{"compound": "Hf3ZrRu4", "space_group": "Pmmm", "system": "v_Hf⁰ center (site 2 of 2), 32-atom cell, from the pure elements", "method": "rev-vdW-DF2", "remark": "doubtful: it includes the strain energy of another functional's geometry", "E_form [eV]": 4.1}
{"compound": "ZrSn3S7Se", "space_group": "P1", "system": "As_S center (site 3 of 7), 1 in 14", "method": "r2SCAN+D3(BJ)", "total spin moment per cell [μ_B]": 1, "largest local magnetic moment (spin contribution) [μ_B]": 0.422}
{"compound": "CaRhAsF", "space_group": "P4/nmm", "method": "SG4", "electronic DOS in a window of about ±0.4 eV centered on the Fermi energy [states/eV per atom]": 0.488}
{"compound": "KAgCdS2", "space_group": "P2/c", "method": "HSE06", "calculated largest energy gap near the Fermi level [eV]": 2.929, "calculated electronic gap between occupied and empty levels [eV]": 2.929, "lab value": "KAgCdS2 (alloy, P-3m1): band gap = 1.92 eV (diffuse reflectance)"}
{"compound": "CaY2Cu (110) surface", "space_group": "P4/mmm", "system": "12.4 Å film", "method": "PET-OMAD-S (machine-learned potential)", "surface energy per unit area [J m⁻²]": 0.8}
{"compound": "delafossite AgAlO2", "space_group": "R-3m", "system": "H_O center, 1 in 14", "method": "HSE06", "calculated largest energy gap near the Fermi level [eV]": 2.556, "calculated electronic gap between occupied and empty levels [eV]": 0.000, "lab value": "undoped AgAlO2 (3-layer polytype, R-3m): band gap = 3.2 eV (powder, diffuse reflectance)"}
{"compound": "Ca2Pt3PdGe4", "space_group": "C222", "system": "Bi_Ge center (site 2 of 3), 1 in 12", "method": "rev-vdW-DF2", "electronic DOS in a window of about ±0.4 eV centered on the Fermi energy [states/eV per atom]": 0.482}
{"compound": "Ca2MgAu3Al4", "space_group": "P-4m2", "system": "Mg_Al⁰ center (site 2 of 3), 30-atom cell", "method": "r2SCAN+D3(BJ)", "electronic DOS in a window of about ±0.4 eV centered on the Fermi energy [states/eV per atom]": 0.465}